Calculated properties

r2SCAN gives Ti6C5N (C2/m) (remark: doubtful: it includes the strain energy of another functional's geometry) a formation energy from the elements of -1.21 eV/atom. PET-MAD-S 1.6+D3(BJ) (machine-learned potential) gives MgZnCl4 (C2/m) a formation energy from the elements of -1.81 eV/atom. PET-MAD-S 1.6 (machine-learned potential) gives HfSnS4 (#12) (remark: doubtful: it includes the strain energy of another functional's geometry) a formation energy from the elements of -1.13 eV/atom. PET-OMAD-S (machine-learned potential) predicts that Pt4Tl2P3I3 (#156) has a formation energy from the elements of -0.26 eV/atom. r2SCAN predicts that Cu2HfP2 (#164) (remark: doubtful: it includes the strain energy of another functional's geometry) has a formation energy from the elements of -0.71 eV/atom. PBE predicts that AlIn2Ga3P6 (#8) (remark: doubtful: it includes the strain energy of another functional's geometry) has a formation energy from the elements of -0.37 eV/atom. LDA gives Cs3AuGe4 (#59) a formation energy from the elements of -0.37 eV/atom. TPSS gives GeSb2S2Te2 (#160) (remark: doubtful: it includes the strain energy of another functional's geometry) a formation energy from the elements of -0.13 eV/atom. PBEsol gives rutile-type PdF2 (P42/mnm) a formation energy from the elements of -1.00 eV/atom. Experimentally, PdF2 (P42/mnm) has a formation enthalpy of -495 kJ/mol (at 298 K, by solution calorimetry). MS2 gives a freestanding sheet of InSbSe3 (#160) (1 ML) (remark: doubtful: it includes the strain energy of another functional's geometry) a formation energy from the elements of -0.38 eV/atom. PET-OMat-S+D3(BJ) (machine-learned potential) gives a freestanding sheet of ordered In0.5Ga0.5Se (#6) (1 ML) a formation energy from the elements of -0.44 eV/atom. SevenNet-0+D3(BJ) (machine-learned potential) predicts that Zn5SSe2Te2 (R3m) has a formation energy from the elements of -0.57 eV/atom. PBE predicts that GaAlPN (#24) has a formation energy from the elements of -0.58 eV/atom. PBE predicts that ordered Sr0.5Ca0.5Br2 (#166) has a formation energy from the elements of -2.15 eV/atom. SevenNet-0 (machine-learned potential) predicts that ZnCdSe2O6 (#14) has a formation energy from the elements of -1.04 eV/atom. PBE gives CoPtSi2 (#31) (remark: doubtful: it includes the strain energy of another functional's geometry) a formation energy from the elements of -0.60 eV/atom.